Within B3LYP, MgTiIrGa [No. 216] is found to have a calculated E_g (direct) of 2.131 eV. Within r²SCAN+D4, CaI2 [No. 166] is found to have a volume of 41.4 A^3/atom. InAgSn8 [No. 21] was studied in PBEsol, where its calculated band-gap energy equals 0.00 eV. CsScS2 [No. 194] (-1.5% uniaxial strain along [1-100]) was studied in HISS, where its calculated band-gap energy equals 3.02 eV. Within optB88-vdW, IrCu3 [No. 25] (remark: doubtful) is found to have a mean magnitude of the group velocity on the Fermi surface of 3.851 10⁵ m/s. Ta2W2Ru [C2/m] was studied in PET-MAD-S 1.6 (machine-learned potential) (remark: without LO-TO splitting), where its highest optical phonon frequency at Γ equals 185 cm⁻¹. Ba2PdLi [No. 160] (on the lattice of Ba2NiLi) was studied in r2SCAN (remark: doubtful: differences from other cells or methods may come from unequal k-meshes, smearings or other settings; without LO-TO splitting), where its highest optical phonon frequency at Γ equals 332 cm⁻¹. CsIO3 [No. 160] was studied in HSE06, where its volume equals 21.1 A^3/atom. As measured, it has a volume of 20.37 Å³/atom (296 K, diffraction). ordered GaP0.25As0.5Sb0.25 [No. 160] was studied in PBEsol, where its elastic stiffness constant C44 equals 35.34 GPa, its Poisson's ratio (Voigt–Reuss–Hill average) equals 0.256, its hardness (Vickers, empirical estimate) equals 5.787 GPa, its longitudinal sound velocity v_l (polycrystalline) equals 4.762 km/s, its aggregate shear-wave velocity V_S equals 2.727 km/s and its Debye temperature from elastic constants equals 315.3 K. CsMgAs [No. 129] was studied in optB88-vdW, where its hole conductivity effective mass (directional harmonic mean) equals 0.708 m0. Sn7Si3 [R3m] was studied in PET-OMAD-S (machine-learned potential), where its modulus of rigidity (Hill average) equals 19.93 GPa, its VRH Young's modulus equals 52.62 GPa, its elastic stiffness constant C11 equals 79.37 GPa, its elastic stiffness constant C12 equals 34.49 GPa, its elastic stiffness constant C13 equals 30.76 GPa and its elastic stiffness constant C33 equals 88.66 GPa. Within PBEsol, Al7N2P4As [No. 160] is found to have a heat of formation of -0.52 eV per atom.